Simulation summary

Task: estimate the GGA-PBEsol result for olivine lithium ferrophosphate (-1% biaxial strain in the (001) plane) (remark: not the ground state).
Answer: maximum site-projected spin moment 3.579 Bohr magnetons, elastic strain energy 1.561 meV per atom and average in-plane stress (tensile positive) -2.111 GPa
In the lab, unstrained LiFePO4 (olivine, orthorhombic, Pnma) shows an ordered moment of 4.09 μB (for Fe, quoted from earlier work).

Task: estimate the PBE+U result for silver pyrovanadate (P-3m1).
Answer: maximum site-projected spin moment 0.000 Bohr magnetons

Task: estimate the r²SCAN result for Cs2Ni2Cl3I3 (Cm) (spins alternating (001) planes).
Answer: maximum site-projected spin moment 1.499 Bohr magnetons

Task: estimate the HSE03 result for FeIn2S4 (Fd-3m) (spins alternating (001) planes).
Answer: maximum site-projected spin moment 3.345 Bohr magnetons

Q: What does r²SCAN give for SrMnPbO4 (P212121)?
A: The maximum site-projected spin moment is 2.720 Bohr magnetons.

Task: estimate the GGA-PBEsol result for HfTi2VO8 (Cmm2).
Answer: maximum site-projected spin moment 0.906 Bohr magnetons

Task: estimate the GGA-PBE result for TiVO4 (Pmn21).
Answer: maximum site-projected spin moment 0.963 Bohr magnetons and total-energy difference E − E_I-4m2 -1.97 meV per atom

Task: estimate the GGA-PBE result for CrNiP8 (P-31c).
Answer: maximum site-projected spin moment 0.000 Bohr magnetons

Q: What does r²SCAN give for KNaMn4O8 (Pmmn)?
A: The maximum site-projected spin moment is 3.750 Bohr magnetons.

Task: estimate the PBE+U result for Ag5FeO4 (Aea2).
Answer: maximum site-projected spin moment 4.170 Bohr magnetons

Task: estimate the HSE result for manganese dibromide (C2/m) (at 1.5 GPa).
Answer: maximum site-projected spin moment 4.529 Bohr magnetons
In the lab, MnBr2 (CdI2 type, P-3m1) at ambient pressure shows an ordered moment of 5 μB (for Mn).

Q: What does PBE+U give for calcite-type manganese(II) carbonate (+0.5% uniaxial strain along [11-20])?
A: The maximum site-projected spin moment is 4.665 Bohr magnetons.
Experiment gives unstrained MnCO3 (calcite, R-3c) an ordered moment of 5 μB (for Mn).

Q: What does GGA-PBEsol give for BaFe2P2I2 (Immm)?
A: The maximum site-projected spin moment is 1.209 Bohr magnetons.

Task: estimate the HSEsol result for ReSbBr (P-6m2).
Answer: maximum site-projected spin moment 2.287 Bohr magnetons

Task: estimate the RPBE+U result for CaCrCl5 (C2/c) (spins alternating (001) planes).
Answer: maximum site-projected spin moment 3.035 Bohr magnetons

Q: What does r²SCAN give for manganese diiodide (P-3m1) (at 4 GPa) (remark: not the ground state)?
A: The maximum site-projected spin moment is 4.335 Bohr magnetons.
Measurements on MnI2 (hexagonal, P-3m1) at ambient pressure find an ordered moment of 4.6 μB (for Mn, neutron diffraction).

Task: estimate the PBE+U result for orthorhombic gadolinium manganite.
Answer: maximum site-projected spin moment 6.830 Bohr magnetons

Task: estimate the PBEsol+U result for nickel(II) tungstate (P2/c) (+0.75% uniaxial strain along [001]).
Answer: maximum site-projected spin moment 1.791 Bohr magnetons
Experiment gives NiWO4 (P2/c) an ordered moment of 2.25 μB (for Ni, by neutron diffraction, on a single crystal).

Task: estimate the r²SCAN result for Mn2SO4F2 (C2/c).
Answer: maximum site-projected spin moment 4.630 Bohr magnetons

Q: What does r²SCAN give for BaFe2PbO6 (P4/mmm) (-0.8% biaxial strain in the (001) plane)?
A: The maximum site-projected spin moment is 3.306 Bohr magnetons.

Task: estimate the PBE+U result for CsMnF4 (P4/n).
Answer: maximum site-projected spin moment 3.870 Bohr magnetons
As measured, CsMnF4 (P4/n) has an ordered moment of 4 μB (for Mn, 2.2 K, neutron powder diffraction).

Task: estimate the r²SCAN result for Ba2SrV2O6 (I4/mmm).
Answer: maximum site-projected spin moment 1.830 Bohr magnetons

Q: What does r²SCAN give for KLi3Fe4F12 (Pm)?
A: The maximum site-projected spin moment is 3.710 Bohr magnetons.

Q: What does AM05+U give for NiO (R-3m) (+3% biaxial strain in the (0001) plane)?
A: The maximum site-projected spin moment is 1.675 Bohr magnetons.
Measurements on unstrained NiO (rhombohedral, R-3m) find an ordered moment of 2 μB (for Ni, neutron diffraction).

Q: What does GGA-PBE give for Y2Mn2In (P4/mbm)?
A: The maximum site-projected spin moment is 3.020 Bohr magnetons.

Task: estimate the GGA-PBE result for Cr3Pt9Ga4 (P4/mmm).
Answer: maximum site-projected spin moment 3.070 Bohr magnetons

Task: estimate the GGA-PBEsol result for alpha-chromic oxide.
Answer: maximum site-projected spin moment 2.432 Bohr magnetons
In experiments on Cr2O3 (R-3c), the ordered moment is 2.8 μB (for Cr, 4.2 K).

Task: estimate the GGA-PBEsol result for LaDyAl2O6 (R32).
Answer: maximum site-projected spin moment 4.825 Bohr magnetons

Q: What does PBE+U give for InCrO3 (R3c)?
A: The maximum site-projected spin moment is 2.996 Bohr magnetons.
Experiment gives InCrO3 (Pnma) an ordered moment of 2.5 μB (for Cr, at 1.5 K, by neutron diffraction, on a polycrystal).

Task: estimate the AM05+U result for Li3Fe3PdO8 (R-3m) (-0.8% biaxial strain in the (0001) plane).
Answer: maximum site-projected spin moment 4.271 Bohr magnetons

Q: What does GGA-PBE give for Zr4MnP (P4/mcc)?
A: The maximum site-projected spin moment is 1.710 Bohr magnetons.

Q: What does r²SCAN give for westerveldite (iron arsenide) (-1.2% biaxial strain in the (010) plane)?
A: The maximum site-projected spin moment is 1.843 Bohr magnetons.
In the lab, FeAs (Pnma) shows an ordered moment of 0.5 μB (for Fe, taking the order as a simple spiral, at 4 K, by neutron diffraction, on a powder).